DFT results

In experiments on Ca5(PO4)3F (P63/m), the C44 is 42.75 GPa (ultrasonic) and the C66 is 49.5 GPa (fluorapatite, sonic velocity). With r²SCAN, we obtain for fluorapatite (calcium fluoride phosphate) a stiffness matrix element C44 of 36.2 GPa and a stiffness matrix element C66 of 52.1 GPa. With r²SCAN, we obtain for AuGa2 in Fm-3m a stiffness matrix element C44 of 26.1 GPa and a stiffness matrix element C66 of 26.1 GPa.